Simulation summary

BaMn2Sb2 [I4/mmm] / revPBE+D3 (remark: D3 may have made this false) / average volume per atom 26 A^3/atom
K2EuGeSe5 [P21/c] / revPBE (remark: it relaxed far from the starting structure) / average volume per atom 32 A^3/atom [observed: volume = 29.22 Å³/atom (167 K, diffraction)]
cubic TiRh3 [Pm-3m, cubic] / r²SCANh / average volume per atom 14 A^3/atom [observed: volume = 13.96 Å³/atom (diffraction)]
Nb4AlC3 MAX phase / BEEF-vdW / average volume per atom 13 A^3/atom
SrHI3O9 [P21/c] / HSE06+D3 / average volume per atom 14 A^3/atom
CaSnO3 [Pnma] / SCAN / average volume per atom 12 A^3/atom [observed: volume = 12.42 Å³/atom (diffraction)]
rock-salt cesium fluoride / AM05 / average volume per atom 28 A^3/atom [observed: volume = 27.11 Å³/atom (diffraction)]
AlB2-type niobium diboride [P6/mmm, hexagonal] / B3LYP / average volume per atom 9 A^3/atom
1T-vanadium(II) chloride / B3LYP (remark: it relaxed far from the starting structure) / average volume per atom 38 A^3/atom
tetragonal Li2EuGeS4 [I-42m, tetragonal] / r²SCAN+rVV10 / average volume per atom 20 A^3/atom
alpha-tin monosulfide / r²SCAN+rVV10 / average volume per atom 25 A^3/atom [observed: volume = 24.54 Å³/atom (diffraction)]
anti-CdI2-type tantalum hemicarbide / PET-OMat (a learned potential that was trained on PBE), at its own relaxed structure and not DFT's / average volume per atom 14 A^3/atom [observed: volume = 13.77 Å³/atom (293 K, diffraction)]
dolomite calcium magnesium carbonate [R-3, rhombohedral] / PBE / average volume per atom 11 A^3/atom [observed: volume = 10.67 Å³/atom (297 K, diffraction)]
tetragonal lithium hydroxide [P4/nmm, tetragonal] / PBE0 / average volume per atom 9 A^3/atom [observed: volume = 9.08 Å³/atom (diffraction)]
half-Heusler LiCdP [F-43m, cubic] / PBEsol / average volume per atom 18 A^3/atom
rhombohedral LaIr3 [R-3m, rhombohedral] / LAK / average volume per atom 19 A^3/atom
L12 NbRh3 / LDA / average volume per atom 14 A^3/atom [observed: volume = 14.34 Å³/atom (diffraction)]
orthorhombic aluminum oxychloride [Pmmn, orthorhombic] / vdW-DF-cx / average volume per atom 15 A^3/atom [observed: volume = 16.71 Å³/atom (diffraction)]
C14 TaFe2 / r²SCAN+rVV10 / average volume per atom 13 A^3/atom
orthorhombic CsSmGeSe4 [P212121, orthorhombic] / HSE06+D3 / average volume per atom 30 A^3/atom [observed: volume = 31.04 Å³/atom (298 K, diffraction)]
monoclinic Cs3Nb2AsSe11 [Cc, monoclinic] / r²SCAN-L / average volume per atom 33 A^3/atom [observed: volume = 31.08 Å³/atom (diffraction)]
monoclinic KBaB5O9 [P21/c, monoclinic] / vdW-DF2 / average volume per atom 13 A^3/atom [observed: volume = 12.29 Å³/atom (296 K, diffraction)]
Heusler Rh2MnSn [Fm-3m, cubic] / r2SCAN / average volume per atom 15 A^3/atom [observed: volume = 15.20 Å³/atom (diffraction)]
Ca2ZnSi2O7 [P-421m] / RPBE / average volume per atom 14 A^3/atom [observed: volume = 12.80 Å³/atom (diffraction)]